According to HSE06@PBE, SnGeBr2I2 (space group P2/m) has a calculated smallest direct gap of 2.350 eV. At the HSE06@PBE level, the tetragonal MgAs2O6(100) surface (space group P4_2/mnm, No. 136) (thickness t = 6.7 Å) shows a calculated smallest direct gap of 3.901 eV. According to PBEsol, the (010) surface of Si2CGe (space group Cm) (3.5 Å film) has a calculated smallest direct gap of 0.922 eV. At the r²SCAN+rVV10 level, the zinc-blende BP(110) surface (space group F-43m, No. 216) (thickness t = 20.9 Å) shows a calculated smallest direct gap of 1.645 eV. In experiments on BP (F-43m), the smallest direct gap is 4.25 eV (film, photo- and electroreflectance). At the HSE06@PBE level, the (110) surface of zinc-blende SiGe (space group F-43m) (9.9 Å film, hydrogen-capped) shows a calculated smallest direct gap of 1.697 eV. According to HSE06+D4, a sheet of gamma-GaSe (space group R3m) (2 layers) has a calculated smallest direct gap of 2.385 eV. Measurements on GaSe (R3m) find a band gap of 2.3 eV (film, doped, 3 layers, 77 K, Scanning tunnelling spectroscopy). According to HSE06, the orthorhombic In3PAsSb(100) surface (space group Imm2, No. 44) (thickness t = 8.7 Å) has a calculated smallest direct gap of 1.275 eV. At the HSE06@PBE level, alpha-HfNBr shows a calculated smallest direct gap of 3.338 eV. At the HSE03 level, the (11-20) surface of Pb4S3Se (space group R-3m) (8.4 Å film) shows a calculated smallest direct gap of 1.743 eV. At the HSE06@PBE level, the zinc-blende AlP(110) surface (thickness t = 9.7 Å) shows a calculated smallest direct gap of 2.057 eV. When bulk AlP (F-43m) is measured, the smallest direct gap is 3.62 eV. At the r²SCAN+D3(BJ) level, a 2D sheet of trigonal ordered GaSe0.5S0.5 (space group P3m1, No. 156) (1-layer-thick film) shows a calculated smallest direct gap of 2.871 eV. At the PBE+D3(BJ) level, a 2D sheet of rhombohedral ordered GaTe0.5Se0.5 (space group R3m, No. 160) (2-layer) shows a calculated smallest direct gap of 0.946 eV. Experiment gives GaTe0.5Se0.5 (alloy, monoclinic, C2/m) a band gap of 1.8 eV (nanostructure, photoluminescence).